First-principles data

HSE12s gives NiPSe3 (space group C2/m) (+2.4% (001) biaxial strain) (remark: not the ground state) a net magnetization of 0.40 μB per atom.
GGA-PBEsol predicts that Tl2ZrBr5I (space group I4mm) (at the lattice parameters of Cs2ZrBr5I) has a frequency of the lowest Γ-point optical mode (negative values denote imaginary frequencies) of -28.99 1/cm.
As measured, Mn2CoGa (F-43m) has a saturation moment per atom of 0.495 μB (polycrystal, 5 K, SQUID). PBEsol+SOC predicts that Mn2CoGa (space group F-43m) has a net magnetization of 1.81 μB per atom.
HSE12 predicts that B31 NiSi has a near-Fermi-level density of states (DOS, window half-width ≈ 0.2 eV) of 0.184 states/eV per atom.
HSE03 predicts that Ga6PAs5 (space group P3m1) has a calculated E_g^dir of 1.279 eV.
WC predicts that YAlPAs (space group P3m1) has an average volume per atom of 26.6 Å³/atom.
GGA-PBEsol gives ordered Ag2PbSTe1.5Se0.5 (space group P1) (at the lattice parameters of Ag4Sn2S2Te3Se) a frequency of the lowest Γ-point optical mode (negative values denote imaginary frequencies) of 27.30 1/cm.
HSE06 gives Al3B2As5 (space group R3m) (under biaxial strain of +2.4% in the (10-10) plane, other dimensions fixed) a calculated energy band gap of 1.12 eV.
r²SCAN predicts that Ni2SnSb (space group P-6m2) has a lattice parameter a of 3.938 Å, a unit-cell edge length c of 5.061 Å, a volumetric mass density of 8.742 g/cm³, an average distance from each atom to its closest neighbor of 2.552 Å, a d_min(Sn–first shell) of 2.609 Å and a longest Sn bond length in the first coordination shell of 2.609 Å.
r2SCAN+D4 gives Ga3AlPAs3 (space group Pmm2) (+1.5% biaxial strain in the (001) plane) an average volume per atom of 22.2 Å³/atom.
GGA-PBEsol predicts that ScZr5 (space group P-62m) (remark: without LO-TO splitting) has a maximum zone-center phonon frequency (no LO-TO splitting) of 219 1/cm.
GGA-PBEsol gives YNi3Si2 (space group Cmmm) a near-Fermi-level density of states (DOS, window half-width ≈ 0.2 eV) of 0.597 states/eV per atom, an isotropic shear modulus μ (Hill approximation) of 88.04 GPa, a VRH-averaged elastic modulus E of 225.0 GPa, a Drude ħω_p (rms average over x, y and z) of 4.851 eV, a directionally averaged resistivity–mean free path product of 9.905 10⁻¹⁶ Ω m² and a Poisson's ratio ν_H in the Hill approximation of 0.278.